Calculated properties

- LiCrSi2O6 pyroxene (C2/c): r2SCAN+U (remark: the magnetic order is undecided) magnetic moment 0.00 μB per atom
- tetragonal Th2MnAs2O2 (P-4m2): r²SCAN largest atomic moment 4.01 μB, magnetisation 0.00 T, lead of parallel spins over the best other order -144 meV per magnetic atom
- hexagonal Gd2NiAs2 (P6_3/mmc): r²SCAN bulk modulus 98 GPa
- breathing pyrochlore LiGaCr4O8: r2SCAN+U magnetic moment 0.00 μB per atom
- tetragonal H2O (P4_2nm): r2SCAN+rVV10 magnetic moment 0.00 μB per atom
- hexagonal BaH2: r²SCAN magnetic moment 0.00 μB per atom
- orthorhombic LiMn2Ge (Cmcm): r²SCAN formation energy -0.22 eV per atom
- orthorhombic Na4PdSe2S (Immm): optB86b-vdW volume 22.1 Å³ per atom
- rhombohedral BaAc2Si2O8 (R-3m): r²SCAN density 7.08 g/cm³, cohesive energy 6.62 eV/atom
- tetragonal K2CoFeO4 (I-4): r²SCAN largest atomic moment 3.43 μB, magnetisation 0.10 T, lead of parallel spins over the best other order -444 meV per magnetic atom
- tetragonal Ca2AsF (I-42d): r²SCAN volume 22.0 Å³ per atom
- orthorhombic Ni6Se5F (Cmm2): r2SCAN+rVV10 volume 17.2 Å³ per atom
- trigonal MgRu2O6 (P312): r²SCAN magnetic moment 0.00 μB per atom
- cubic AgBiS2 (Fd-3m): GGA-PBEsol density 7.41 g/cm³; vs experiment: AgBiS2 (matildite, P-3m1): density = 6.9 g/cm³ (measured density)
- cubic NbRe (Pm-3m): GGA-PBE magnetic moment 0.00 μB per atom
- MgCo2O4 (Fd-3m): r²SCAN formation energy -1.84 eV per atom
- monoclinic Sc2TiTaN5 (Cm): GGA-PBEsol density 6.24 g/cm³
- hexagonal Fe12Sn3Sb (P-6m2): r²SCAN largest atomic moment 2.79 μB, magnetisation 1.64 T, size of the spin polarisation at Fermi level 39 %, lead of parallel spins over the best other order 50 meV per magnetic atom
- Ni4BP (P-6): r²SCAN magnetic moment 0.00 μB per atom
- ZnMnWBr7 (C2221): r2SCAN+U+rVV10 volume 29.0 Å³ per atom
- wulfenite (PbMoO4): r2SCAN+rVV10 volume 14.7 Å³ per atom; vs experiment: volume = 14.88 Å³/atom (diffraction)
- Rb3HfF7 (P4/mbm): r²SCAN density 4.56 g/cm³, energy above competing phases 25 meV/atom, cohesive energy 4.87 eV/atom
- hexagonal RbPbLuF6 (P-6): HSE calculated band gap 6.13 eV
- B2 ThTe: r²SCAN volume 28.8 Å³ per atom; vs experiment: volume = 28.27 Å³/atom (diffraction)